{"formula": "CdI2-type MgI2", "sg": "P-3m1", "case": "+3.38% shear strain between [1-100] and [11-20]", "xc": "PBE+D3(BJ)+SOC", "energy difference ΔE with respect to the unstrained lattice [meV atom⁻¹]": 2.217, "stress in shear [GPa]": 0.630}
{"formula": "GaPt2Sb", "sg": "Pmn21, orthorhombic", "xc": "DFT (PBE)", "remark": "doubtful: it includes the strain energy of another functional's geometry", "E_f [eV per atom]": -0.5}
{"formula": "BiISe", "sg": "Pnma, orthorhombic", "xc": "DFT-LDA", "cell length a [Å]": 8.516, "b [Å]": 4.163, "c-axis lattice parameter [Å]": 10.35, "D_calc [g/cm^3]": 7.507, "average nearest-neighbour interatomic distance [Å]": 2.894, "observed": "a = 8.697, b = 4.221, c = 10.574 Å (293 K, diffraction, on the paper's own axes), density 7.16 g/cm³ (298 K, X-ray)"}
{"formula": "Fe2O6SrZr", "sg": "R32, rhombohedral", "xc": "DFT (PBE)", "DOS near E_F (about ±0.2 eV) [states/eV per atom]": 0.455, "spin polarization near the Fermi level [%]": -66.12, "largest atomic spin magnetic moment [μB]": 3.094}
{"formula": "GaBAsP", "sg": "R3m", "case": "+0.75% uniaxial strain along [1-100]", "xc": "r²SCAN+rVV10", "cell length a [Å]": 3.628, "c-axis lattice parameter [Å]": 17.87, "D_calc [g/cm^3]": 4.580, "average nearest-neighbour interatomic distance [Å]": 2.094, "minimum first-shell distance around As [Å]": 2.190, "maximum first-shell bond length around arsenic [Å]": 2.431}
{"formula": "Si2Sn2SrTi", "sg": "Amm2, orthorhombic", "xc": "DFT (PBE)", "V/N [Å3/atom]": 23}
{"formula": "rock-salt GaN", "sg": "Fm-3m", "case": "+1.6% uniaxial strain along [111]", "xc": "DFT (PBE)", "V/N [Å3/atom]": 10, "observed": "unstrained GaN (P63mc): volume 11.52 Å³/atom (diffraction)"}
{"formula": "NiAg", "sg": "R-3m", "case": "+3% biaxial strain in the (11-20) plane", "xc": "DFT (PBE)", "strain perpendicular to the (11-20) plane [%]": -2.099}
{"formula": "4H-SZn", "xc": "r2SCAN meta-GGA", "calculated bandgap [eV]": 2.8, "observed": "band gap 3.85 eV (4H)"}
{"formula": "hexagonal-diamond Ge", "sg": "P63/mmc", "case": "+1.2% biaxial strain in the (10-10) plane", "xc": "Tersoff (force field)", "lowest ω_opt(Γ) (< 0 if imaginary) [cm^-1]": 110.9}
{"formula": "HfO6Sr2Zr", "sg": "P4/mmm, tetragonal", "case": "P = 6 GPa", "xc": "PET-OMat-S (machine-learned potential)", "V/N [Å3/atom]": 14}
{"formula": "CGa4", "sg": "R-3m, rhombohedral", "case": "+1% (0001) biaxial strain", "xc": "r2SCAN meta-GGA", "V/N [Å3/atom]": 19}